Computed values

Q: What does r2SCAN+rVV10 give for V_{Ce}⁰ (21-fold site) in CeNiB4 (cerium nickel boride) [I4/mmm, No. 139] (24-atom cell, chemical potentials of the pure elements)?
A: The energy of formation is 5.2 eV.

Q: What does rMS-RPBEl give for the (110) face of intermetallic Mg2ZrRh [P4mm, No. 99] (6.9 Å thick film)?
A: The work function Φ is 3.7 eV.

Q: What does r²SCAN give for N_{i}⁰ in LaZrN2 (lanthanum zirconium nitride) [R-3m, No. 166] (28-atom cell, chemical potentials of the pure elements)?
A: The energy of formation is 2.0 eV.

Task: estimate the HSE result for the (10-10) surface of LuIrAl [P-62m] (6.0 Å film) (remark: doubtful: it includes the strain energy of another functional's geometry).
Answer: surface energy per unit area 1.6 J m-2

Q: What does MACE-MPA-0 (machine-learned potential) give for ordered In0.4Al0.6P [C2, No. 5]?
A: The Debye temperature from elastic constants is 405.2 K.

Q: What does r²SCAN give for the (100) surface of Mg3MnO4 [I4/mmm] (6.4 Å film) (remark: not the ground state)?
A: The valence band maximum below the vacuum level is 2.5 eV.

Task: estimate the vdW-DF2 result for V_{O}⁰ (next to 2 Bi) in BaBi4O6Cl2 [I4/mmm, No. 139] (26-atom cell, chemical potentials of the pure elements) (remark: doubtful: it includes the strain energy of another functional's geometry).
Answer: energy of formation 2.1 eV

Task: estimate the GGA-PBEsol result for a neutral Cu interstitial in Ge5Si [C2] (48-atom cell, Si-rich).
Answer: energy of formation 0.8 eV

Q: What does r²SCAN give for Hf6FeCo2N6 (hafnium iron cobalt nitride) [Fmmm, No. 69]?
A: The N(E) within ~0.4 eV of EF is 0.228 states/eV per atom, the spin polarization near the Fermi level is 21.43 % and the formation energy referenced to the I4/mmm phases of Hf2CoN2 and Hf2FeN2 is 3.290 meV atom⁻¹.

Q: What does r2SCAN+SOC give for a neutral Sn vacancy in Pd6Sn2Te [P-62m] (27-atom cell)?
A: The N(E) within ~0.4 eV of EF is 0.322 states/eV per atom.

Task: estimate the DFT-LDA result for Hf4PtS10 (hafnium platinum sulfide) [C2/m, No. 12] (remark: doubtful: it includes the strain energy of another functional's geometry).
Answer: E_f -1.4 eV/atom

Task: estimate the GGA-PBEsol result for Cu_{Ti} (15-fold site) in Ti5Ge3 (titanium germanide) [P6_3/mcm, No. 193] (substitution level 1/20).
Answer: N(E) within ~0.4 eV of EF 0.715 states/eV per atom

Q: What does r2SCAN-L give for Y2Pd5Cu5 [Pmmm]?
A: The N(E) within ~0.4 eV of EF is 0.329 states/eV per atom.

Q: What does HSE give for an isolated sheet of Bi2Sb2Ga2Te9 [C2/m, No. 12] (thickness of 2 layers)?
A: The calculated Eg^dir is 0.627 eV.

Task: estimate the GGA-PBEsol result for V_{Y}⁰ (20-fold site) in intermetallic YRh2Pt [C2/m, No. 12] (36-atom cell, chemical potentials of the pure elements).
Answer: energy of formation 5.9 eV

Task: estimate the DFT-LDA result for the (001) surface of Pd8AuSn2 [C2/m] (12.1 Å film) (remark: doubtful: it includes the strain energy of another functional's geometry).
Answer: surface energy per unit area 1.7 J m-2

Measurements on MgMoO4 (C2/m) find a band gap of 4.97 eV (single crystal, optical absorption edge).
Task: estimate the rSCAN result for MgMoO4 (magnesium molybdate) [Cmcm, No. 63].
Answer: calculated maximum bandgap in the neighbourhood of the Fermi energy 4.479 eV and calculated E_LUMO − E_HOMO 4.479 eV

Task: estimate the MACE-MPA-0 (machine-learned potential) result for Pb_{Al} in BeAl2SiN4 [I-42m, No. 121] (substitution level 1/16).
Answer: substitutional energy 6.4 eV

Q: What does GGA-PBEsol give for the (100) face of RhSnTe (rhodium tin telluride) [P2_1/c, No. 14] (11.8 Å thick film)?
A: The valence band maximum below the vacuum level is 4.8 eV.

Task: estimate the MACE-MPA-0 (machine-learned potential) result for intermetallic Co3Ag2Cu2 [R3m, No. 160] (remark: without LO-TO splitting).
Answer: ω_max(Γ) 227 1/cm

Task: estimate the GGA-PBEsol result for Ca_{Fe} in L12 Ni3Fe [Pm-3m, No. 221] (substitution level 1/8).
Answer: substitutional energy 1.4 eV

Q: What does r2SCAN+D3(BJ)-ATM give for the (100) face of ScNb2Si2 (scandium niobium silicide) [P4/mbm, No. 127] (13.7 Å thick film)?
A: The work function Φ is 3.9 eV.

Task: estimate the r²SCAN result for V_{Ag}⁰ (site 2 of 3) in intermetallic Ba2Ag4InSn3 [P-4m2, No. 115] (supercell size: 30 atoms).
Answer: average outward displacement of the defect's nearest neighbors -0.046 angstrom and displacement d_max of the most displaced host atom 0.143 angstrom

Task: estimate the r2SCAN+D3(BJ) result for Ag_{Te} (6-fold site) in Te4O9 [R-3, No. 148] (substitution level 1/8).
Answer: substitutional energy 7.2 eV

Task: estimate the r²SCAN result for a film with its surfaces parallel to the (101) planes of intermetallic ZrTiAg (thickness of about 10 Å, with substitution of the outermost Ag by Li).
Answer: calculated bandgap energy 0.0 eV

Q: What does r2SCAN+SOC give for intermetallic CaMg2Zn9 [C2/m, No. 12]?
A: The N(E) within ~0.4 eV of EF is 0.263 states/eV per atom.

Q: What does r²SCAN give for ZrTi3Co4Ni4Zn4 [I222, No. 23]?
A: The D_calc is 8.051 g/cm³, the avg. NN distance rNN is 2.503 angstrom, the lattice parameter along the a axis is 5.598 angstrom, the unit cell dimension b is 6.358 angstrom, the c lattice constant is 11.21 angstrom and the mean interatomic distance between titanium and its 12 nearest neighbouring atoms is 2.613 angstrom.

Q: What does r2SCAN+SOC give for V4AuSiC2 [P-6m2, No. 187]?
A: The calculated bandgap energy is 0.0 eV.

Task: estimate the HSE result for La2CoNiO5 [P-1].
Answer: D_calc 6.818 g/cm³, avg. NN distance rNN 1.994 angstrom, lattice parameter along the a axis 5.563 angstrom, unit cell dimension b 5.574 angstrom, c lattice constant 7.513 angstrom and mean interatomic distance between nickel and its 4 nearest neighbouring atoms 1.949 angstrom

Task: estimate the N12-SX result for the (110) face of KBaHgSb (potassium barium mercury antimonide) [F-43m, No. 216] (8.7 Å thick film).
Answer: E_vac − E_CBM 2.3 eV

Task: estimate the r²SCAN result for the (101) face of HfAgGe2 (hafnium silver germanide) [P4/nmm, No. 129] (7.1 Å thick film).
Answer: surface energy per unit area 1.5 J m-2

Task: estimate the SG4 result for Sr2GeAsSb [P-1, No. 2].
Answer: N(E) within ~0.4 eV of EF 0.193 states/eV per atom